We ran HSE06+D3 on C₄H₅N₃O₂ (space group #1) (ε_[100] = +3%, uniaxial) and found that its lattice parameter a is 4.133 Å, its lattice parameter b is 5.686 Å, its cell length c is 5.905 Å, its mass per unit volume is 1.577 g/cm^3, its avg. NN distance r_NN is 1.169 Å and its shortest bond length from N to its first coordination sphere is 1.227 Å. When C4H5N3O2 (P1) is measured, a = 3.898, b = 5.723, c = 6.267 Å (single crystal, 104.8 K, single-crystal X-ray diffraction, on the paper's own axes).
We ran r2SCAN meta-GGA on Ga₆NP₅ (space group #156) (biaxially strained by +0.5% in the (0001) plane) and found that its lattice parameter a is 3.779 Å, its cell length c is 18.34 Å, its mass per unit volume is 4.301 g/cm^3, its avg. NN distance r_NN is 2.261 Å, its shortest bond length from Ga to its first coordination sphere is 1.959 Å and its maximum distance from Ga to its first-shell neighbors is 2.354 Å.
We ran r2SCAN meta-GGA on AgCu₂In₂Ni (space group #156) and found that its lattice parameter a is 4.413 Å, its cell length c is 5.457 Å, its mass per unit volume is 9.443 g/cm^3 and its avg. NN distance r_NN is 2.639 Å.
We ran DFT (PBEsol) on Ag₂Mn (space group #12) (biaxially strained by +1% in the (010) plane) and found that its lattice parameter a is 9.089 Å, its lattice parameter b is 3.871 Å, its cell length c is 5.716 Å, its mass per unit volume is 9.428 g/cm^3, its avg. NN distance r_NN is 2.761 Å and its shortest bond length from Ag to its first coordination sphere is 2.789 Å.
We ran r2SCAN meta-GGA on Ta3Cr2 (space group I4/mmm) and found that its lattice parameter a is 3.114 Å, its cell length c is 15.82 Å, its mass per unit volume is 14.00 g/cm^3, its avg. NN distance r_NN is 2.656 Å, its shortest bond length from Ta to its first coordination sphere is 2.645 Å and its maximum distance from Ta to its first-shell neighbors is 3.331 Å.
We ran r2SCAN+D3(BJ) on C₁₀H₆N₄O₄ (space group #69) (external pressure of 0.5 GPa) and found that its lattice parameter a is 5.805 Å, its lattice parameter b is 8.869 Å, its cell length c is 17.11 Å, its mass per unit volume is 1.856 g/cm^3, its avg. NN distance r_NN is 1.178 Å and its shortest bond length from N to its first coordination sphere is 1.053 Å. In experiments on C10H6N4O4 (Fmmm), a = 6.117, b = 8.97, c = 17.25 Å (293 K, diffraction, on the paper's own axes).
When chalcopyrite AgAlTe₂ (external pressure of 3 GPa) is calculated with HSE06 hybrid DFT, the lattice parameter a is 6.265 Å, the cell length c is 11.85 Å, the mass per unit volume is 5.571 g/cm^3, the avg. NN distance r_NN is 2.628 Å, the shortest bond length from Al to its first coordination sphere is 2.589 Å and the maximum distance from Al to its first-shell neighbors is 2.589 Å. In experiments on AgAlTe2 (chalcopyrite, I-42d) at ambient pressure, a = 6.309, c = 11.85 Å (298 K).
We ran r2SCAN meta-GGA on Hf₂S (space group #194) (ε_[11̄00] = -0.8%, uniaxial) and found that its lattice parameter a is 3.364 Å, its cell length c is 11.76 Å, its mass per unit volume is 11.15 g/cm^3, its avg. NN distance r_NN is 2.622 Å, its shortest bond length from S to its first coordination sphere is 2.622 Å and its maximum distance from S to its first-shell neighbors is 2.628 Å. Measurements on unstrained Hf2S (P63/mmc) find a = 3.37, c = 11.79 Å (X-ray diffraction) and a density of 11 g/cm³ (x-ray).
When NiS₄Zr₂ (space group #8) is calculated with r2SCAN meta-GGA, the lattice parameter a is 13.23 Å, the lattice parameter b is 3.687 Å, the cell length c is 6.313 Å, the mass per unit volume is 4.532 g/cm^3, the avg. NN distance r_NN is 2.361 Å and the conventional unit cell angle β is 118.5 deg.
When Cl (space group #64) (external pressure of 3 GPa) is calculated with HSE06+D3, the lattice parameter a is 5.964 Å, the lattice parameter b is 4.006 Å, the cell length c is 7.949 Å, the mass per unit volume is 2.479 g/cm^3, the avg. NN distance r_NN is 1.970 Å and the shortest bond length from Cl to its first coordination sphere is 1.970 Å. When Cl (Cmce) is measured, a = 6.18, b = 4.417, c = 8.171 Å (55 K, diffraction, on the paper's own axes). When Cl2 (orthorhombic, Cmce) at ambient pressure is measured, the density is 2030 kg/m³.
When FeRh3Al2 (space group P4/mmm) is calculated with DFT (PBEsol), the lattice parameter a is 2.955 Å, the cell length c is 8.976 Å, the mass per unit volume is 8.869 g/cm^3, the avg. NN distance r_NN is 2.558 Å, the shortest bond length from Al to its first coordination sphere is 2.546 Å and the maximum distance from Al to its first-shell neighbors is 2.579 Å.
We ran r2SCAN meta-GGA on Co₅Ge₆NiZr (space group #35) and found that its lattice parameter a is 5.087 Å, its lattice parameter b is 8.666 Å, its cell length c is 7.734 Å, its mass per unit volume is 8.577 g/cm^3, its avg. NN distance r_NN is 2.439 Å and its shortest bond length from Ge to its first coordination sphere is 2.409 Å.
We ran r2SCAN meta-GGA on ordered Si₀.₁₂₅Ge₀.₈₇₅ (space group #115) (ε_[001] = +1.5%, uniaxial) and found that its lattice parameter a is 3.974 Å, its cell length c is 11.43 Å, its mass per unit volume is 4.933 g/cm^3, its avg. NN distance r_NN is 2.442 Å, its shortest bond length from Ge to its first coordination sphere is 2.421 Å and its maximum distance from Ge to its first-shell neighbors is 2.459 Å.
When ordered Ni₃Si₀.₅Ge₀.₅ (space group #166) (ε_[0001] = +1.5%, uniaxial) is calculated with r2SCAN meta-GGA, the lattice parameter a is 4.933 Å, the cell length c is 24.61 Å, the mass per unit volume is 8.699 g/cm^3, the avg. NN distance r_NN is 2.452 Å, the shortest bond length from Ni to its first coordination sphere is 2.447 Å and the maximum distance from Ni to its first-shell neighbors is 2.541 Å.
We ran r2SCAN meta-GGA on Cu₂La₂O₅ (space group #55) (biaxially strained by -2.4% in the (001) plane) and found that its lattice parameter a is 5.307 Å, its lattice parameter b is 10.25 Å, its cell length c is 3.957 Å, its mass per unit volume is 7.482 g/cm^3, its avg. NN distance r_NN is 2.023 Å and its shortest bond length from Cu to its first coordination sphere is 1.869 Å. When Cu2La2O5 (Pbam) is measured, a = 5.549, b = 10.477, c = 3.88 Å (diffraction, on the paper's own axes).
When In₇La₄Li₂MgPt₂ (space group #1) is calculated with r2SCAN meta-GGA, the lattice parameter a is 5.959 Å, the lattice parameter b is 8.836 Å, the cell length c is 8.838 Å, the mass per unit volume is 7.676 g/cm^3, the avg. NN distance r_NN is 2.881 Å and the shortest bond length from Li to its first coordination sphere is 2.773 Å.
We ran HSE06 hybrid DFT on ordered ZnS₀.₂₅Se₀.₇₅ (space group #31) and found that its lattice parameter a is 7.951 Å, its lattice parameter b is 6.886 Å, its cell length c is 6.520 Å, its mass per unit volume is 4.936 g/cm^3 and its avg. NN distance r_NN is 2.396 Å.
We ran DFT (PBEsol) on AuGeSm (space group #36) (biaxially strained by -1% in the (0001) plane) and found that its lattice parameter a is 4.391 Å, its lattice parameter b is 7.611 Å, its cell length c is 7.831 Å, its mass per unit volume is 10.66 g/cm^3, its avg. NN distance r_NN is 2.734 Å and its shortest bond length from Au to its first coordination sphere is 2.554 Å.
When BaGd₂Se₃ (space group #12) (biaxially strained by -0.8% in the (100) plane) is calculated with DFT (PBEsol), the lattice parameter a is 7.322 Å, the lattice parameter b is 4.151 Å, the cell length c is 10.52 Å, the mass per unit volume is 7.157 g/cm^3, the avg. NN distance r_NN is 2.942 Å and the shortest bond length from Ba to its first coordination sphere is 3.176 Å.
When C₄Nb₆TaW (space group #156) (biaxially strained by +0.5% in the (0001) plane) is calculated with r2SCAN meta-GGA, the lattice parameter a is 3.137 Å, the cell length c is 19.64 Å, the mass per unit volume is 9.623 g/cm^3, the avg. NN distance r_NN is 2.186 Å, the shortest bond length from W to its first coordination sphere is 2.139 Å and the maximum distance from W to its first-shell neighbors is 2.139 Å.
When CaNi₄Sb₂ (space group #166) is calculated with DFT (PBEsol), the lattice parameter a is 4.111 Å, the cell length c is 23.87 Å, the mass per unit volume is 7.393 g/cm^3 and the avg. NN distance r_NN is 2.547 Å.
When C₄HfNbTaW (space group #8) (ε_[001] = -0.5%, uniaxial) is calculated with r2SCAN meta-GGA, the lattice parameter a is 10.51 Å, the lattice parameter b is 3.168 Å, the cell length c is 5.458 Å, the mass per unit volume is 12.69 g/cm^3, the avg. NN distance r_NN is 2.207 Å and the shortest bond length from Ta to its first coordination sphere is 2.207 Å.
We ran DFT (PBEsol) on Co₂FePd₃ (space group #25) (ε_[001] = -1.5%, uniaxial) and found that its lattice parameter a is 2.655 Å, its lattice parameter b is 3.634 Å, its cell length c is 8.005 Å, its mass per unit volume is 10.60 g/cm^3, its avg. NN distance r_NN is 2.533 Å and its shortest bond length from Co to its first coordination sphere is 2.489 Å.
When B₂Pd₃Yb (space group #191) is calculated with r2SCAN meta-GGA (remark: doubtful: two programs disagree under PBEsol), the lattice parameter a is 5.401 Å.
We ran r2SCAN meta-GGA on AsP₃Sb₄Y₈ (space group #139) and found that its lattice parameter a is 8.455 Å, its cell length c is 11.97 Å, its mass per unit volume is 5.300 g/cm^3 and its avg. NN distance r_NN is 2.980 Å.
We ran r2SCAN meta-GGA on AuPd₅Sb₃ (space group #193) (external pressure of 2.5 GPa) and found that its lattice parameter a is 8.004 Å, its cell length c is 5.694 Å, its mass per unit volume is 11.51 g/cm^3, its avg. NN distance r_NN is 2.707 Å and its average distance from the Sb site to its 9 nearest neighbors is 2.836 Å.
When Ga₂In₄LaPt (space group #123) is calculated with r2SCAN meta-GGA, the lattice parameter a is 4.591 Å, the cell length c is 8.683 Å, the mass per unit volume is 8.462 g/cm^3, the avg. NN distance r_NN is 2.759 Å, the shortest bond length from Ga to its first coordination sphere is 2.394 Å and the maximum distance from Ga to its first-shell neighbors is 2.394 Å.
We ran DFT (PBEsol) on AlAsGaP (space group #156) (biaxially strained by +3% in the (0001) plane) and found that its lattice parameter a is 4.040 Å, its cell length c is 6.375 Å, its mass per unit volume is 3.734 g/cm^3, its avg. NN distance r_NN is 2.416 Å, its shortest bond length from Al to its first coordination sphere is 2.434 Å and its maximum distance from Al to its first-shell neighbors is 2.474 Å.
When HfNb3Si2Ge2 (space group Pm) is calculated with r2SCAN meta-GGA, the lattice parameter a is 5.107 Å, the lattice parameter b is 3.751 Å, the cell length c is 6.850 Å, the mass per unit volume is 8.335 g/cm^3, the avg. NN distance r_NN is 2.548 Å and the conventional unit cell angle β is 90.47 deg.
We ran r2SCAN meta-GGA on Ba₂CoCuN₂ (space group #47) and found that its lattice parameter a is 3.641 Å, its lattice parameter b is 3.797 Å, its cell length c is 8.354 Å, its mass per unit volume is 6.112 g/cm^3 and its avg. NN distance r_NN is 2.165 Å.
When AlBaZn₂ (space group #63) is calculated with DFT (PBEsol), the lattice parameter a is 4.254 Å, the lattice parameter b is 12.44 Å, the cell length c is 7.151 Å, the mass per unit volume is 5.180 g/cm^3 and the avg. NN distance r_NN is 2.774 Å.
When Nb₅Te₄ (space group #87) (ε_[001] = +2%, uniaxial) is calculated with r2SCAN meta-GGA, the lattice parameter a is 10.31 Å, the cell length c is 3.780 Å, the mass per unit volume is 8.051 g/cm^3, the avg. NN distance r_NN is 2.820 Å, the shortest bond length from Nb to its first coordination sphere is 2.806 Å and the maximum distance from Nb to its first-shell neighbors is 3.004 Å. When unstrained Nb5Te4 (I4/m) is measured, a = 10.231, c = 3.719 Å (diffraction).